Simulation summary

Formula, Space group, System, Theory, Remark, Result, measured
Pb2Sn4S3Se3, Pm, -, r2SCAN meta-GGA, -, lattice parameter along the a axis 7.488 Å; unit cell dimension b 4.198 Å; length of lattice vector c 10.80 Å, -
FeCoPd2, Pmmm, -, DFT (PBE), -, lattice parameter along the a axis 2.687 Å; unit cell dimension b 3.768 Å; length of lattice vector c 5.388 Å, -
In2SeS, Cm, -, PBE+D3(BJ), -, lattice parameter along the a axis 16.54 Å; unit cell dimension b 3.961 Å; length of lattice vector c 12.32 Å; crystallographic density Dx 5.090 g/cm^3; avg. NN distance rNN 2.578 Å; β (conventional cell) 124.3 deg, -
perovskite RbVF3, -, "Sn dopant on a vanadium site (Sn_{V}), 1 in 8", DFT (PBEsol), -, lattice parameter along the a axis 4.220 Å; average distance from the dopant site to its 6 nearest neighbors 2.241 Å; change in average atomic volume 5.258 %, -
BeO6Zn5, "P31m, #157", "B substituting for Zn (site 1 of 2), doped with 20% boron", DFT (PBE), -, lattice parameter along the a axis 5.419 Å; length of lattice vector c 4.860 Å; average distance from the dopant site to its 4 nearest neighbors 1.514 Å; change in average atomic volume -9.190 %, -
In3GaN4, Cm, -, r2SCAN meta-GGA, -, lattice parameter along the a axis 11.20 Å; unit cell dimension b 6.916 Å; length of lattice vector c 8.191 Å; crystallographic density Dx 6.733 g/cm^3; avg. NN distance rNN 2.043 Å; β (conventional cell) 133.0 deg, -
Al2O3, Pnnm, "P dopant on an O site (PO) (2-fold site), 8.33% P", DFT (PBE), -, lattice parameter along the a axis 4.704 Å; unit cell dimension b 9.975 Å; length of lattice vector c 3.023 Å; average distance from the dopant site to its 2 nearest neighbors 2.269 Å; change in average atomic volume 2.622 %, -
MgZnO2, P3m1, "Cu dopant on a Zn site (CuZn) (site 1 of 2), 12.5% Cu", DFT (PBEsol), -, lattice parameter along the a axis 3.262 Å; length of lattice vector c 10.28 Å; average distance from the dopant site to its 4 nearest neighbors 1.983 Å; change in average atomic volume -0.195 %, -
Ta2C, -, "(10-10) thin film, about 8 Å thick", DFT (PBE), -, lattice parameter along the a axis 3.123 Å; unit cell dimension b 4.964 Å; avg. NN distance rNN 2.151 Å; geometric thickness (center to center of the outermost atoms) 6.756 Å, -
SrGa2Al2, C2/m, -, DFT (PBEsol), -, lattice parameter along the a axis 11.81 Å; unit cell dimension b 4.405 Å; length of lattice vector c 8.808 Å; β (conventional cell) 112.4 deg, -
Cu2FeSnS4, Fmm2, -, DFT (PBEsol), -, lattice parameter along the a axis 7.624 Å; unit cell dimension b 7.625 Å; length of lattice vector c 10.53 Å, -
In4GaAlP6, P1, "Pb substituting for In (site 1 of 4), 1 in 16", DFT (PBEsol), -, lattice parameter along the a axis 4.063 Å; unit cell dimension b 8.118 Å; length of lattice vector c 9.123 Å; average distance from the dopant site to its 4 nearest neighbors 2.667 Å; change in average atomic volume 1.022 %, -
Sn3Ge3N8, Pm, "C dopant on a N site (CN) (site 1 of 8), 12.5% C", DFT (PBEsol), -, lattice parameter along the a axis 8.423 Å; unit cell dimension b 3.206 Å; length of lattice vector c 8.598 Å; average distance from the dopant site to its 3 nearest neighbors 2.044 Å; change in average atomic volume 2.534 %, -
TiPI, P3m1, -, PBE+D3(BJ), -, lattice parameter along the a axis 3.642 Å; length of lattice vector c 5.973 Å; crystallographic density Dx 4.979 g/cm^3; avg. NN distance rNN 2.557 Å; mean interlayer distance 5.973 Å, -
TiGe3O8, C2/m, -, DFT (PBEsol), -, lattice parameter along the a axis 8.949 Å; unit cell dimension b 5.834 Å; length of lattice vector c 4.477 Å; β (conventional cell) 90.20 deg, -
TiSiO4, C2/m, -, r2SCAN meta-GGA, -, lattice parameter along the a axis 9.571 Å; unit cell dimension b 3.701 Å; length of lattice vector c 7.278 Å; crystallographic density Dx 3.879 g/cm^3; avg. NN distance rNN 1.806 Å; β (conventional cell) 111.6 deg, -
bcc Sr, -, "Cs at a substitutional site (CsSr), 12.5% Cs", DFT (PBEsol), -, lattice parameter along the a axis 4.778 Å; average distance from the dopant site to its 8 nearest neighbors 4.138 Å; change in average atomic volume 6.644 %, -
In2PBr, Pmn2_1, "Cl dopant on a Br site (ClBr), 1 in 8", PBE+D3(BJ), -, lattice parameter along the a axis 3.849 Å; unit cell dimension b 11.06 Å; length of lattice vector c 5.487 Å; average distance from the dopant site to its 2 nearest neighbors 2.630 Å; change in average atomic volume -1.287 %, -
olivine-type Mn2SiS4, -, "Ga dopant on a Si site (GaSi), 1 in 4", DFT (PBEsol), not the ground state, lattice parameter along the a axis 12.48 Å; unit cell dimension b 7.236 Å; length of lattice vector c 5.878 Å; average distance from the dopant site to its 4 nearest neighbors 2.272 Å; change in average atomic volume -0.904 %, -
Hf3ZrNb2N6, P3m1, -, DFT (PBE), -, lattice parameter along the a axis 3.193 Å; length of lattice vector c 15.56 Å, -
MgAg6Zn, P4/mmm, -, r2SCAN meta-GGA, -, lattice parameter along the a axis 4.114 Å; length of lattice vector c 8.011 Å, -
Na4SSe, P4/mmm, -, r2SCAN meta-GGA, -, lattice parameter along the a axis 4.681 Å; length of lattice vector c 6.642 Å; crystallographic density Dx 2.316 g/cm^3; avg. NN distance rNN 2.851 Å; shortest interatomic distance 2.841 Å, -
Cd3ZnTe2Se2, Cmm2, "As dopant on a Se site (AsSe), 12.5% As", DFT-LDA, -, lattice parameter along the a axis 8.596 Å; unit cell dimension b 8.688 Å; length of lattice vector c 6.103 Å; average distance from the dopant site to its 4 nearest neighbors 2.511 Å; change in average atomic volume -0.338 %, -
Li2HfWO6, R3, -, DFT (PBE), -, lattice parameter along the a axis 5.207 Å; length of lattice vector c 13.94 Å; crystallographic density Dx 7.186 g/cm^3; avg. NN distance rNN 1.966 Å; average distance from Li to its 3 nearest neighbors 2.057 Å, -
Ga4P3As, P-4m2, "Si substituting for Ga (next to 4 P), 1 in 16", DFT-LDA, -, lattice parameter along the a axis 3.875 Å; length of lattice vector c 10.70 Å; average distance from the dopant site to its 4 nearest neighbors 2.270 Å; change in average atomic volume -0.594 %, -
MgPb3O4, P4mm, "Sb dopant on a Pb site (SbPb) (site 3 of 3), 1 in 12", rev-vdW-DF2, -, lattice parameter along the a axis 4.016 Å; average distance from the dopant site to its 4 nearest neighbors 2.091 Å; change in average atomic volume -3.014 %, -
WS2, -, "P dopant on a S site (PS) in a sheet, under -2% of biaxial strain in its plane, 1 in 24", DFT (PBE), -, lattice parameter along the a axis 3.123 Å; geometric thickness (center to center of the outermost atoms) 3.292 Å; average distance from the dopant site to its 3 nearest neighbors 2.457 Å; per-atom area change ΔA/A0 0.000 %, -
BaZrO3, P4/mmm, under +1.5% of biaxial strain in the (001) plane, DFT (PBE), -, lattice parameter along the a axis 4.300 Å; length of lattice vector c 4.203 Å, -
rock-salt CdS, Fm-3m, -, DFT (PBEsol), -, lattice parameter along the a axis 5.406 Å, a = 5.464 Å (powder)
TiSnSe4, P3m1, -, rVV10, -, lattice parameter along the a axis 3.769 Å; length of lattice vector c 12.29 Å, -
Al3B5N8, Cm, "S substituting for N (site 4 of 6), 1 in 16", DFT (PBEsol), -, lattice parameter along the a axis 9.635 Å; unit cell dimension b 5.636 Å; length of lattice vector c 5.044 Å; average distance from the dopant site to its 2 nearest neighbors 1.977 Å; change in average atomic volume 7.208 %, -
Al3P2As, Imm2, "Ga substituting for Al (next to 1 As and 3 P), 1 in 15", DFT-LDA, -, lattice parameter along the a axis 3.893 Å; unit cell dimension b 11.68 Å; length of lattice vector c 5.506 Å; average distance from the dopant site to its 4 nearest neighbors 2.374 Å; change in average atomic volume -0.138 %, -